According to DFT-r2SCAN, Mg1 Pb1 Sn1 Te3 (space group Imm2, #44) (+3% biaxial strain in the (100) plane, other dimensions held) has a computed direct band gap of 1.144 eV.
At the LDA+U level, ordered ZnTe0.75S0.25 (space group Amm2, #38) shows a computed direct band gap of 0.506 eV.
According to HSE06+D3(BJ), ordered Cd0.375Hg0.625O (space group P1, #1) has a computed direct band gap of 1.589 eV.
At the TASK level, B1 Sb1 (space group P42/mnm, #136) shows a computed direct band gap of 1.125 eV.
According to MS0, open-framework Si (Si24) (space group Cmcm, #63) (+1.6% uniaxial strain along [001], other dimensions held) has a computed direct band gap of 1.171 eV. In experiments on unstrained Si (Cmcm), the smallest direct gap is 1.51 eV (single crystal, optical absorption).
At the HSE06+D3 level, S (space group C2/c, #15) (at 3 GPa) shows a computed direct band gap of 2.654 eV.
At the B1WC level, Al4SiC4 (space group P63mc) (at 1.5 GPa) shows a computed direct band gap of 2.777 eV. In experiments on Al4SiC4 (hexagonal wurtzite-type Al4SiC4, P63mc) at ambient pressure, the smallest direct gap is 3.2 eV (phase modulated spectroscopic ellipsometry).
At the DD-RSH-CAM level, Cl2 Pt1 S1 (space group P-1, #2) (+1.2% biaxial strain in the (100) plane) shows a computed direct band gap of 3.553 eV.
At the HSE06+D3(BJ) level, O6 S2 Sn1 (space group P-3m1, #164) shows a computed direct band gap of 4.622 eV and a 50th-percentile optical transition energy of 11.46 eV.
At the GW (G0W0 from HSE06) level, cotunnite (PbCl2) (+2.25% shear strain between [010] and [100]) shows a computed direct band gap of 5.810 eV. When PbCl2 (Pnma) is measured, the band gap is 4.86 eV (probably a direct gap, at an unstated temperature, from optical spectra, on microcrystals embedded in NaCl).
According to HSE06+D3(BJ), Sb8Se5STe6 (space group Cm) has a computed direct band gap of 0.638 eV.
At the DFT-HSE06 level, Mg1 Si1 Sr1 (space group Pnma, #62) (+2% uniaxial strain along [100], other dimensions held) shows a computed direct band gap of 0.442 eV, a strain energy Es of 3.174 meV atom⁻¹ and a uniaxial tensile stress (negative in compression) of 2.004 GPa.
At the DFT-HSE06 level, ordered Cd0.75Hg0.25S (space group Pmm2, #25) shows a computed direct band gap of 1.641 eV.
According to DD-PBE0, Au3 In1 O6 (space group P-1, #2) has a computed direct band gap of 2.289 eV.
According to DFT-HSE06, As1 Ga5 N2 P2 (space group Imm2, #44) (-1% uniaxial strain along [010]) has a computed direct band gap of 1.226 eV.
At the DFT-r2SCAN level, ordered GaSbTe2.5Se0.5 (space group P1, #1) shows a computed direct band gap of 1.183 eV.
At the SCAN0 level, Zn4SSeTe2 (space group P-4m2) shows a computed direct band gap of 2.809 eV.
At the DFT-HSE06 level, ordered Mg0.8Zn0.2Se0.2Te0.8 (space group Cm, #8) shows a computed direct band gap of 2.865 eV.
At the DD-RSH-CAM level, Br2 Cl4 K2 S1 (space group I4/mmm, #139) shows a computed direct band gap of 3.848 eV.
At the HSE06+D3 level, As1 Br1 Te1 (space group C2/m, #12) shows a computed direct band gap of 1.419 eV and a direction-averaged hole mass mh (harmonic mean) of 0.672 m₀.
At the DFT-HSE06 level, ordered Sr0.5Ca0.5PdO3 (space group Amm2, #38) (-2.4% uniaxial strain along [010], other dimensions held) shows a computed direct band gap of 2.195 eV.
At the rev-vdW-DF2 level, C32H30O8S2 (space group P-1) shows a computed direct band gap of 0.742 eV.
According to DFT-HSE06, ordered Bi2S0.5Se0.5Te2 (space group R3m, #160) (-2% uniaxial strain along [11-20]) has a computed direct band gap of 0.510 eV.
At the DFT-PBEsol level, ordered In0.25Al0.75As0.5P0.5 (space group P3m1, #156) shows a computed direct band gap of 1.576 eV.
At the r2SCAN+rVV10 level, ordered Cs0.5K0.5GeH3 (space group Pm, #6) (on the lattice of RbKGe2H6) shows a computed direct band gap of 2.654 eV.
According to GW (G0W0 from PBEsol), Al1 As2 Ga2 P1 (space group Imm2, #44) (-2% biaxial strain in the (010) plane) has a computed direct band gap of 1.846 eV.
At the DFT-HSE06 level, Mg1 O7 S2 (space group P-1, #2) shows a computed direct band gap of 7.755 eV.
According to GW (G0W0 from r2SCAN), orthorhombic PbZrO3 (+3% biaxial strain in the (001) plane, other dimensions held) has a computed direct band gap of 3.713 eV.
At the B3LYP level, Mg1 Pb4 Se1 Te4 (space group I4/mmm, #139) (on the lattice of Pb4CdSeTe4) shows a computed direct band gap of 1.917 eV and a 50th-percentile optical transition energy of 3.224 eV.
According to DFT-r2SCAN, ordered W0.75Mo0.25O3 (space group I4mm, #107) has a computed direct band gap of 0.690 eV.
According to WC, MgCu2HfTe4 (space group I-42m) has a computed direct band gap of 0.964 eV.
According to DFT-HSE06, Sn2PbTe3 (space group C2/c) has a computed direct band gap of 0.449 eV.